zinc-blende aluminum antimonide
functional: DFT-LDA
G_H: 32.23 GPa
VRH Young's modulus: 81.25 GPa
elastic constant C11: 86.78 GPa
elastic constant C12: 41.38 GPa
elastic constant C44: 40.77 GPa
experiment: shear modulus 31.9 GPa, Young's modulus 79.4 GPa (zincblende, isotropic polycrystal average), C11 89.39 GPa (sphalerite, 300 K, ultrasonic wave propagation), C12 44.3 GPa (300 K), C44 41.55 GPa (sphalerite, 300 K, ultrasonic wave propagation)

Hf2Al3C4 (P6_3/mmc)
functional: SevenNet-l3i5 (machine-learned potential)
average volume per atom: 11.9 Å³/atom

potassium hydride (Fm-3m)
functional: GGA-PBEsol
average volume per atom: 22.0 Å³/atom
experiment: volume 23.15 Å³/atom (diffraction)

cesium magnesium chloride (R-3m)
functional: MACE-MPA-0 (machine-learned potential)
elastic constant C44: 8.84 GPa
Poisson's ratio (Hill): 0.268
aggregate compressional wave velocity V_P: 3.337 km/s
speed of sound (shear waves, polycrystal): 1.880 km/s
Debye temperature (elastic): 203.0 K

Na4HgAs2 (R-3m)
functional: WC
E_f: -0.42 eV atom⁻¹

Ru2NiSi6 (I4/mmm)
functional: PET-OMat-S (machine-learned potential)
average volume per atom: 14.6 Å³/atom

Li2GeTeO6 (R3), +1% (0001) biaxial strain
functional: PET-OMat-S (machine-learned potential)
energy relative to the unstrained structure: 1.622 meV/atom
average in-plane normal stress (+ tensile, − compressive): 2.600 GPa

CoAgSb4 (P2_1/c)
functional: vdW-DF-cx
average volume per atom: 22.8 Å³/atom

Mg2GeSe6S, nanosheet
functional: vdW-DF
CBM effective mass: 0.40 m0

L12 TiZn3 (Pm-3m)
functional: GGA-PBEsol
DOS within ~0.2 eV of E_F: 0.779 states/eV per atom
Fermi velocity averaged over the Fermi surface: 3.663 10⁵ m/s
G_H: 49.36 GPa
VRH Young's modulus: 129.4 GPa
elastic constant C11: 142.5 GPa
elastic constant C12: 99.47 GPa

La2RhCoZn2 (Pnma)
functional: GGA-PBE
average volume per atom: 20.2 Å³/atom

rutile titanium dioxide (P4_2/mnm), +2% uniaxial deformation along [100]
functional: GGA-PBEsol
energy relative to the unstrained structure: 1.645 meV/atom
uniaxial tensile stress (negative in compression): 2.796 GPa

CaPbHfTiO6 (Pm), at 6 GPa
functional: HSE
calculated band gap: 3.61 eV

Li2NaBi (Fm-3m)
functional: PBEsol0
calculated minimum direct energy gap: 2.052 eV

T2-MgAl2C2 (P-3m1)
functional: HSE
calculated minimum direct energy gap: 3.891 eV

germanium selenide, nanosheet, -1.5% in-plane biaxial strain
functional: PET-OMat-S (machine-learned potential)
remark: doubtful: it relaxed to a cell whose proportions differ from the given one's by over 8%
energy relative to the unstrained structure: 3.141 meV/atom
mean in-plane 2D stress (positive = tensile): -0.825 N/m

WN (P63/mmc), +3% biaxial strain in the (0001) plane
functional: r²SCAN
DOS within ~0.2 eV of E_F: 0.321 states/eV per atom
energy relative to the unstrained structure: 42.08 meV/atom
average in-plane normal stress (+ tensile, − compressive): 21.08 GPa

Cu3AsSe4 (I-42m)
functional: PW91
DOS within ~0.2 eV of E_F: 0.429 states/eV per atom

Mg2Lu (P6_3/mmc)
functional: WC
elastic constant C33: 88.00 GPa
elastic constant C44: 22.53 GPa
Poisson's ratio (Hill): 0.355

CdCoTe2 (R3m)
functional: optB88-vdW
remark: not the ground state
DOS within ~0.2 eV of E_F: 0.721 states/eV per atom
Fermi velocity averaged over the Fermi surface: 2.909 10⁵ m/s
near-E_F spin polarization: -21.47 %
largest local magnetic moment (spin contribution): 1.614 μ_B

WMoN2 (P6_3/mmc), +0.75% (0001) biaxial strain
functional: GGA-PBE
out-of-plane strain ε_⊥ for the (0001) orientation: -0.441 %

Hf2TaS5Se (P3m1)
functional: PBE+D3(BJ)
DOS within ~0.2 eV of E_F: 0.283 states/eV per atom

Cu2AsCl (P-6m2), at 4 GPa
functional: DFT-LDA
average volume per atom: 17.2 Å³/atom

iron(II,III) oxide (F-43m)
functional: r²SCAN
compression modulus: 199 GPa
experiment: Fe3O4 (magnetite, Fd-3m): bulk modulus 186 GPa (single crystal, isothermal, K' = 4, single-crystal XRD)